Calculated properties

Calculations on a (010) slab of LiAlSe2 (lithium aluminum selenide) (Pna21, no. 33) (8.3 Å thick layer) with HSE06 yield a calculated band gap of 3.9 eV. In the lab, bulk LiAlSe2 (Pna21) shows a band gap of 3.6 eV (powder, optical band gap). With OFR2, we obtain for CsKNaUCl6 (F-43m, no. 216) a calculated band gap of 0.9 eV. With HSE06, we obtain for the (100) Cd3S2Te surface (Imm2, no. 44) (6.4 Å thick layer) a calculated band gap of 2.5 eV. Calculations on LiAl2In3S4Se4 (P-4, no. 81) with HSE06 yield a calculated band gap of 2.5 eV. With PBEsol, we obtain for the (11-20) CaHgSn surface (P63mc, no. 186) (9.6 Å thick layer) a calculated band gap of 0.0 eV. With HSE06+D3, we obtain for Hf2ZrS4Se2 (Cm, no. 8) a calculated band gap of 1.5 eV. With vdW-DF2, we obtain for the (010) CrCo5 surface (Cm, no. 8) (4.9 Å thick layer) a calculated band gap of 0.0 eV. Calculations on the (111) surface of Ca6Mg2O (Fm-3m) (11.7 Å film) with HISS yield a calculated band gap of 0.0 eV. Calculations on Hg2ZnSTe2 (P3m1, no. 156) with TASK yield a calculated band gap of 0.0 eV. With r2SCAN, we obtain for the (10-10) TaCrN surface (P31m, no. 157) (17.5 Å thick layer) a calculated band gap of 0.0 eV. Calculations on the (10-10) InAl2P2As surface (P63mc, no. 186) (10.4 Å thick layer) with PBEsol yield a calculated band gap of 0.9 eV. With SOGGA, we obtain for the (001) NaSO4 surface (P-1, no. 2) (5.8 Å thick layer) a calculated band gap of 4.4 eV. Calculations on the (010) Cd2ZnTe3 surface (Cc, no. 9) (13.5 Å thick layer) with r2SCAN yield a calculated band gap of 1.8 eV. With HSE06, we obtain for a thin film exposing the (001) face of Au5Cu4 (~7 Å thick) a calculated band gap of 0.0 eV. Calculations on GaAl3As2Sb2 (Cm, no. 8) with DD-PBE0 yield a calculated band gap of 0.9 eV. With r2SCAN, we obtain for a thin film exposing the (100) face of Sr2NiO3Cl (~8 Å thick) (remark: doubtful: the gap is so narrow that the bands may be crossed or inverted) a calculated band gap of 0.1 eV. Calculations on the (010) surface of CsK2Cl3 (Immm) (6.6 Å film) with HSE06 yield a calculated band gap of 5.9 eV. With HSE06, we obtain for CsRbTeCl4Br2 (I-4m2, no. 119) a calculated band gap of 3.0 eV. Calculations on a sheet of AgBSe2 (P-1) (2 layers) with HSE06+D3 yield a calculated band gap of 2.2 eV. With HSEsol+SOC, we obtain for a (100) slab of BaAl2S4 (barium thioaluminate) (I422, no. 97) (15.3 Å thick layer) a calculated band gap of 4.5 eV. As measured, bulk BaAl2S4 (cubic, Pa-3) has a band gap of 4.1 eV. With r²SCAN+SOC, we obtain for the (101) YHf2Rh3 surface (P4/mmm, no. 123) (9.2 Å thick layer) a calculated band gap of 0.0 eV. Calculations on BaCaPb (P4/nmm, no. 129) with evGW0@r²SCAN yield a calculated band gap of 0.7 eV. With PBEsol, we obtain for Ta10Nb3 (P-1, no. 2) a calculated band gap of 0.0 eV. Calculations on LaRu2GeN (Cmcm, no. 63) with HSE06 yield a calculated band gap of 0.0 eV.